At the PBE level, monoclinic HfO2 (uniaxially strained by -3% along [010]) shows an effective mass of electrons of 2.53 m_e. According to HSE06@PBE, Au2GaAlS4 in I-4 (at 6 GPa) has a computed Eg^dir of 1.468 eV. According to PBEsol, HfN in P63/mmc, #194 ((0001) in-plane biaxial strain of +1%, no out-of-plane cell relaxation) has a Fermi-level density of states of 0.271 states/eV per atom, a strain energy of 4.556 meV atom⁻¹ and a mean in-plane stress (negative in compression) of 6.849 GPa. In the lab, La2NiO4 (Cmce) shows a volume of 13.46 Å³/atom (diffraction). At the r2SCAN level, La2NiO4 in Fmmm, #69 shows a volume per atom of 13.4 Å^3/atom. According to PBEsol, BaNiSe2 in R-3m, #166 ((0001) in-plane biaxial strain of -1%) has a lattice parameter along the a axis of 4.047 Å, a c lattice constant of 19.67 Å, a mass per unit volume of 6.320 g/cm3, a mean distance to the closest neighbouring atom of 2.744 Å, a minimum first-shell coordination distance d_min of Ni of 2.607 Å and a first-shell Ni bond distance (max.) of 2.607 Å. According to PBEsol, Ti3Sn in Pm-3m has an electronic density of states near the Fermi level (within about 0.2 eV) of 1.424 states/eV per atom and an average Fermi velocity of 1.873 10⁵ m/s. At the r2SCAN level, AgSbTi2O6 in R3 (-0.75% biaxial strain in the (0001) plane) shows a computed Eg^dir of 2.915 eV. According to PBE, IrCu2 in P-3m1, #164 ((0001) in-plane biaxial strain of -3%) (remark: without LO-TO splitting) has an ω_max(Γ) of 235 cm⁻¹.